{"compound": "Mg17Zn9MoO27", "space_group": "R3m", "method": "r²SCAN", "remark": "the magnetic order is undecided", "largest atomic magnetic moment [μ_B]": 1.22, "net magnetization [T]": 0.05, "energy advantage of parallel spin alignment over the best alternative arrangement [meV per magnetic atom]": 0.0}
{"compound": "Co23B6", "space_group": "Fm-3m", "method": "r²SCAN", "ΔHf [eV per atom]": -0.08}
{"compound": "(010) CrB-type ScSi surface", "method": "RPBE", "N adsorption energy (RPBE) [eV]": -0.55}
{"compound": "KAuCd2", "space_group": "R3m", "method": "r²SCAN", "volume [Å³ per atom]": 30.7}
{"compound": "Nb2Si", "space_group": "I4/mcm", "method": "a learned potential, on slabs that it relaxed and DFT didn't", "mean surface energy γ of the equilibrium morphology (slabs relaxed by ML force field, not by DFT) [J/m^2]": 2.881, "area fraction of the dominant facet family in the Wulff shape (MLIP-relaxed slabs, no DFT relaxation) [%]": 38, "flatness of the Wulff polyhedron based on surface slabs relaxed only with a machine-learned force field": 1.1, "elongation of the equilibrium crystal shape from slabs relaxed with a machine-learned potential rather than DFT": 1, "ECS sphericity from MLFF-relaxed slabs without DFT relaxation": 0.98}
{"compound": "SrInBi2", "space_group": "P4/mmm", "system": "(111) surface", "method": "r²SCAN+rVV10", "surface formation energy [J/m^2]": 0.52}
{"compound": "(100) Ga2Ge2O7 surface", "space_group": "P21/c", "method": "r²SCAN", "ionization potential [eV]": 8.68}
{"compound": "(001) Ti4TaN4 surface", "space_group": "I4/m", "method": "the study of adsorption in HSE06 (starting from r²SCAN's structures)", "DFT-HSE06 adsorption energy of atomic oxygen [eV]": -1.824}
{"compound": "BaGaBi2", "space_group": "Cccm", "system": "neutral Ga vacancy, Ga-rich", "method": "r²SCAN+rVV10", "formation enthalpy [eV]": 0.02}
{"compound": "(11-20) wurtzite MgTe surface", "method": "the study of adsorption in HSE06+D4 (starting from r²SCAN+rVV10's structures)", "ΔE_ads(CO) at the HSE06-D4 level [eV]": -0.51}
{"compound": "GdGaO3", "space_group": "Pnma", "method": "r²SCAN", "mass density [g cm⁻³]": 8.14, "E_compound − E_competing phases [meV/atom]": 24, "cohesive energy Ec [eV per atom]": 6.02}
{"compound": "wurtzite LiBr", "space_group": "P63mc", "expt.": "LiBr (NaCl structure, Fm-3m): band gap = 7.6 eV", "method": "DD-r²SCANH with spin-orbit coupling", "calculated bandgap [eV]": 7.88}
{"compound": "Cr3Si-type Nb3Sb", "method": "r²SCAN, Reuss's bound at 300 K", "r2SCAN Reuss-averaged bulk modulus at 300 K [GPa]": 175.4}
{"compound": "CaMgAg", "space_group": "Pnma", "method": "r²SCAN+rVV10", "bulk modulus B [GPa]": 43}
{"compound": "NbGe2", "space_group": "P6222", "system": "(10-11) surface", "method": "r²SCAN", "ΔE_ads of undissociated H2O at the r²SCAN level [eV]": -0.25}
{"compound": "RbCr3O8", "space_group": "C2/m", "method": "r²SCAN+rVV10", "largest atomic magnetic moment [μ_B]": 2.21, "net magnetization [T]": 0.00, "energy advantage of parallel spin alignment over the best alternative arrangement [meV per magnetic atom]": -11}
{"compound": "(11-20) Ti5Si3C surface", "space_group": "P63/mcm", "method": "r²SCAN", "surface formation energy [J/m^2]": 2.28}
{"compound": "Ho4SiTe3", "space_group": "Cmmm", "method": "r²SCAN+rVV10", "bulk modulus B [GPa]": 70}
{"compound": "ZnGa2S4", "space_group": "P-42m", "method": "a fit to the RPA's screening (on r²SCAN's bands)", "inverse screening radius [Å⁻¹]": 1.28}
{"compound": "BiZn2VO6", "space_group": "P-1", "expt.": "band gap = 2.4 eV (powder, diffuse reflectance)", "method": "HSE06", "calculated bandgap [eV]": 4.04}
{"compound": "Rb2Pb2O3", "space_group": "I213", "method": "r²SCAN", "volume [Å³ per atom]": 24.1}
{"compound": "SrAl2Te4", "space_group": "I422", "method": "HSE06", "calculated direct gap Eg^dir [eV]": 2.32, "calculated energy gap including spin-orbit interaction [eV]": 1.93}
{"compound": "Cd3BeSe4", "space_group": "P-43m", "system": "copper dopant on a cadmium site (Cu_Cd)", "method": "the study of a defect (r²SCAN+rVV10, along one configuration coordinate)", "full width at half height of the defect luminescence band at 300 K [eV]": 0.24, "defect Huang-Rhys factor S": 5.5}
{"compound": "Ta6Mo5Os", "space_group": "Immm", "method": "r²SCAN+rVV10", "shear modulus of elasticity [GPa]": 110, "Young's modulus E [GPa]": 289}